{"formula": "HfSiGe2", "sg": "P-4m2", "xc": "DFT-r2SCAN", "elastic constant C44 [GPa]": -15.59}
{"formula": "ordered MgS0.5Se0.25Te0.25", "sg": "P3m1", "case": "-1.5% biaxial strain in the (0001) plane", "xc": "GW (G₀W₀@PBE)", "theoretical smallest direct gap [eV]": 2.484}
{"formula": "Ge3C", "sg": "P3m1", "xc": "DFT (LDA)", "volume [Å³ per atom]": 16.2}
{"formula": "ZrSi2O6", "sg": "C222", "case": "on the lattice of GeSi2O6", "xc": "DFT-r2SCAN", "mean electron mass [electron masses]": 0.74}
{"formula": "rhombohedral barium titanate", "case": "-3% biaxial strain in the (0001) plane", "xc": "rigid-ion Morse (force field)", "remark": "doubtful", "energy relative to the unstrained cell [meV/atom]": 29.64, "mean in-plane stress, positive in tension [GPa]": -13.05}
{"formula": "NaNbS2", "sg": "P63/mmc", "case": "-3.6% biaxial strain in the (10-10) plane, other dimensions held", "xc": "HSE06@PBE", "theoretical band gap [eV]": 1.10}
{"formula": "MgZn3Bi2S", "sg": "P4/mmm", "xc": "PET-MAD-S 1.6 (machine-learned potential)", "elastic constant C11 [GPa]": 88.92, "elastic constant C12 [GPa]": 23.35, "elastic constant C13 [GPa]": 16.10, "elastic constant C33 [GPa]": 118.7, "elastic constant C44 [GPa]": 15.27}
{"formula": "IrCo2PdSi4", "sg": "Pm", "xc": "DFT (LDA)", "density of states within about 0.2 eV of the Fermi level [states/eV per atom]": 0.284}
{"formula": "ordered Sn0.5Si0.5O2", "sg": "C2221", "xc": "DFT-PBE", "hole mass (harmonic mean over directions) [m_e]": 4.090, "shear modulus (Hill average) [GPa]": 17.27, "Young's modulus (Hill average) [GPa]": 36.35, "longitudinal speed of sound in a polycrystal [km/s]": 3.307, "transverse speed of sound in a polycrystal [km/s]": 2.273}
{"formula": "Sr2ZrSnO6", "sg": "Fm-3m", "xc": "MACE-MPA-0+D3(BJ) (machine-learned potential)", "volume [Å³ per atom]": 14.0}
{"formula": "Y4AgNiO8", "sg": "Cmmm", "xc": "DFT-r2SCAN", "net moment [μB per atom]": 0.07}
{"formula": "ordered Ge1.5Si1.5N4", "sg": "P-6", "case": "-1% biaxial strain in the (0001) plane", "xc": "HSE06@PBE", "theoretical smallest direct gap [eV]": 4.932}
{"formula": "Co2Ge (dicobalt germanide)", "sg": "Pnma", "xc": "DFT-PBE", "remark": "doubtful: it includes the strain energy of another functional's geometry", "energy of formation [eV per atom]": -0.11}
{"formula": "Zn6B2C3O3", "sg": "Pmm2", "xc": "DFT-PBE", "energy of formation [eV per atom]": -0.06}
{"formula": "ordered Ta1.5Nb1.5VN4", "sg": "P3m1", "case": "-2% uniaxial strain along [11-20]", "xc": "DFT-r2SCAN", "density of states within about 0.4 eV of the Fermi level [states/eV per atom]": 0.097, "energy relative to the unstrained cell [meV/atom]": 7.664, "uniaxial stress, positive in tension [GPa]": -11.99}
{"formula": "BiSbSe3", "case": "two-dimensional structure", "xc": "DFT-PBE", "lattice constant a [Å]": 4.119, "lattice constant b [Å]": 7.145, "mean distance to the nearest neighbour [Å]": 2.861, "height between the outermost atoms [Å]": 6.999, "shortest distance from Se to its first shell of neighbours [Å]": 2.778, "longest distance from Se to its first shell of neighbours [Å]": 3.070}
{"formula": "Pt3TeSSe4", "sg": "Cm", "case": "at 1 GPa", "xc": "r2SCAN+D3(BJ)", "longest distance from Se to its first shell of neighbours [Å]": 2.541, "change in volume [%]": -2.876}
{"formula": "SnWS2Se2", "sg": "P2/m", "xc": "optB88-vdW", "volume [Å³ per atom]": 23.0}
{"formula": "Hg2ZnTe3", "sg": "C2", "case": "+1% uniaxial strain along [100]", "xc": "DFT-PBE", "remark": "without LO-TO splitting", "top optical phonon [cm⁻¹]": 182}
{"formula": "ordered GeS0.125Se0.5Te0.375", "sg": "Pm", "case": "+1.5% uniaxial strain along [010]", "xc": "HSE06@PBE", "theoretical band gap [eV]": 0.85}
{"formula": "ScCdInO4", "sg": "R3m", "case": "-2% biaxial strain in the (11-20) plane", "xc": "PET-OMAD-S (machine-learned potential)", "volume [Å³ per atom]": 13.5}
{"formula": "Mo3P", "sg": "I-42m", "xc": "MACE-MPA-0 (machine-learned potential)", "volume [Å³ per atom]": 14.3, "lab value": "volume 14.46 Å³/atom (173 K, diffraction)"}
{"formula": "SnGe3Se4", "case": "sheet", "xc": "DFT-PBE", "lattice constant a [Å]": 4.045, "lattice constant b [Å]": 8.657, "mean distance to the nearest neighbour [Å]": 2.581, "height between the outermost atoms [Å]": 2.771, "shortest distance from Se to its first shell of neighbours [Å]": 2.530, "longest distance from Se to its first shell of neighbours [Å]": 3.102}
{"formula": "B6N5P", "sg": "Cm", "case": "-2% biaxial strain in the (010) plane", "xc": "r2SCAN+D3(BJ)-ATM", "hole mass (harmonic mean over directions) [m_e]": 0.348, "energy relative to the unstrained cell [meV/atom]": 15.21, "mean in-plane stress, positive in tension [GPa]": -18.65}
{"formula": "SrHfO3 (strontium hafnate)", "sg": "P4/mbm", "xc": "DFT-r2SCAN", "volume [Å³ per atom]": 13.6}
{"formula": "BaHCl", "sg": "P4/nmm", "xc": "HSE06@PBE", "theoretical smallest direct gap [eV]": 4.583}
{"formula": "Zn2SiO4 (zinc silicate)", "sg": "Pbam", "xc": "DFT-PBEsol", "energy of formation [eV per atom]": -1.98, "lab value": "Zn2SiO4 (R-3): formation enthalpy -1636.7 kJ/mol (298 K)"}
{"formula": "RhNi2Cu2", "sg": "I4/mmm", "xc": "DFT-PBEsol", "energy of formation [eV per atom]": 0.09}
{"formula": "orthorhombic tridymite (silica)", "sg": "C2221", "xc": "DFT-PBE", "remark": "without LO-TO splitting", "top optical phonon [cm⁻¹]": 1206, "lab value": "SiO2 (rutile (stishovite), P42/mnm): highest zone-centre phonon 967 cm⁻¹ (Raman scattering)"}
{"formula": "ordered Zr0.5Ti0.5SbBr", "case": "two-dimensional structure", "xc": "DFT (LDA)", "theoretical band gap [eV]": 0.00}
{"formula": "HgSe (mercury selenide)", "sg": "F-43m", "case": "on the lattice of HgS", "xc": "B3PW91", "theoretical smallest direct gap [eV]": 0.452, "lab value": "unstrained HgSe (F-43m): band gap 0.0 eV (zero-gap material)"}
{"formula": "LaY4N5", "sg": "R-3m", "xc": "DFT-r2SCAN", "energy of formation [eV per atom]": -1.86}